DFT results

Co₂RhRu(110) [No. 123], slab thickness = 7.4 Å; optB88-vdW (remark: doubtful: it includes the strain energy of another functional's geometry); surface energy: 2.88 J/m2
Sb₂Te₃ [No. 166], two-dimensional structure, 2 ML; r2SCAN+D3(BJ); electron affinity: 4.16 eV
ClCsITl(110) [No. 99], slab thickness = 13.7 Å; PBEsol; ionization energy: 4.88 eV
AsAuGaP [No. 160]; PET-OMAD-S (machine-learned potential); volume: 21.5 Å³/atom
GeSiTi(010) [No. 43], slab thickness = 8.5 Å; LDA; mean distance to the nearest neighbour: 2.528 Å; distance between the film's outermost nuclei: 6.636 Å; shortest distance between two atoms: 2.509 Å
Br₃Cl₃Cs₂Ge₂ [No. 8], neutral Cl vacancy (1-fold site), 30-atom supercell, elemental reference states; SevenNet-l3i5+D3(BJ) (machine-learned potential); formation energy: 2.49 eV
LaNbO₆Pb₂ [No. 25]; PBEsol; volume: 17.2 Å³/atom
Si₂TiV [No. 65], Mn substitutional on vanadium, site fraction 1/8; PBEsol; substitution energy: 0.35 eV
ordered ZnSe₀.₂Te₀.₈ [No. 160]; SevenNet-0 (machine-learned potential); elastic constant C44: 14.43 GPa; Poisson's ratio (Hill average): 0.336; longitudinal speed of sound in a polycrystal: 3.527 km/s; transverse speed of sound in a polycrystal: 1.753 km/s; elastic Debye temperature: 192.1 K
AlIn₂NSb₂(100) [No. 119], slab thickness = 8.2 Å; LDA; work function: 4.42 eV
C₂TaW [No. 25], neutral W-on-Ta antisite defect, 32-atom supercell, elemental reference states; r2SCAN; formation energy: 0.01 eV
OTl₂ [No. 166], two-dimensional structure, 4 ML; LDA; electron affinity: 4.30 eV
Na₂Nb₄O₁₁ [No. 12]; PBEsol; lattice constant a: 16.03 Å; lattice constant b: 3.772 Å; lattice constant c: 11.13 Å
BiFS₂Sr [No. 129], two-dimensional structure, 1L; r2SCAN+D3(BJ); mean distance to the nearest neighbour: 2.548 Å; height between the outermost atoms: 10.76 Å; lattice constant a: 4.020 Å
CuPt-ordered Ga₀.₅Al₀.₅As; PBE; volume: 23.8 Å³/atom
BiSbSeTe₂ [No. 10], two-dimensional structure, 1L; HSE06; computed band gap: 1.11 eV
orthorhombic GeMgN₂(100) [No. 33], slab thickness = 11.0 Å; SevenNet-0 (machine-learned potential); surface energy: 1.57 J/m2
ThCr2Si2-type As₂BaRu₂ [No. 139]; PBE; density of states within about 0.2 eV of the Fermi level: 0.366 states/eV per atom
AgBi₂BrS₃(010) [No. 11], slab thickness = 8.0 Å; HSE06@PBE; ionization energy: 5.87 eV
ordered Al₀.₅Ga₁.₅O₃ [No. 146]; MACE-MPA-0 (machine-learned potential); volume: 9.6 Å³/atom
AlN₆Sc₅(101̄0) [No. 157], slab thickness = 5.4 Å; PBEsol; computed band gap: 0.98 eV
ordered Mg₀.₅Zn₀.₅O [No. 166]; r2SCAN; computed widest gap near the Fermi level: 3.382 eV; computed gap between filled and empty levels: 3.382 eV; vs experiment: Mg0.5Zn0.5O (alloy, P63mc): band gap = 4.5 eV (film)
HfTiSi2 [P21/m], (010) surface, 7.4 Å film; LDA; density of states within about 0.2 eV of the Fermi level: 0.591 states/eV per atom
ordered AlP₀.₇₅As₀.₂₅ [No. 160]; SevenNet-l3i5 (machine-learned potential); lowest optical phonon at the zone centre (negative if imaginary): 69.46 cm⁻¹